How well do first-principles methods describe BiOCl (P4/nmm)?

### Density
| source | value | notes |
|---|---|---|
| LDA | 8.122 g/cm³ | calculated |
| expt. | 7.72 g/cm³ | 288 K |
| expt. | 7.5 g/cm³ | bismoclite |
| expt. | 7.717 g/cm³ | tetragonal, E0_1 type |
| expt. | 7.76 g/cm³ | bismoclite, calculated from unit cell, X-ray density |

### Formation energy
| source | value | notes |
|---|---|---|
| LDA | -1.574 eV/atom | calculated |
| expt. | -369.35 kJ/mol, or -1.276 eV/atom | formation enthalpy, 298 K |
| expt. | -366.9 kJ/mol, or -1.268 eV/atom | formation enthalpy, 298.15 K |

### Band gap
| source | value | notes |
|---|---|---|
| LDA | 2.53 eV | calculated |
| HSE06@PBE | 3.63 eV | calculated |
| PBE | 2.62 eV | calculated |
| GW (G0W0@PBE) | 3.60 eV | calculated |
| TPSS | 2.65 eV | calculated |
| WC | 2.58 eV | calculated |
| expt. | 3.4 eV | matlockite (PbFCl type), approximate |
| expt. | 3.22 eV | - |
| expt. | 3.3 eV | matlockite, indirect, approximate |

### Lattice constant c
| source | value | notes |
|---|---|---|
| LDA | 7.16 Å | calculated |
| expt. | 7.36 Å | PbFCl type |
| expt. | 7.369 Å | bismoclite, 299 K |
| expt. | 7.347 Å | tetragonal |
| expt. | 7.395 Å | tetragonal |

### Lattice constant a
| source | value | notes |
|---|---|---|
| LDA | 3.856 Å | calculated |
| expt. | 3.883 Å | tetragonal |
| expt. | 3.891 Å | tetragonal |

### Volume
| source | value | notes |
|---|---|---|
| LDA | 17.75 Å³/atom | calculated |
| TPSS | 19.5 Å³/atom | calculated |
| expt. | 18.59 Å³/atom | diffraction |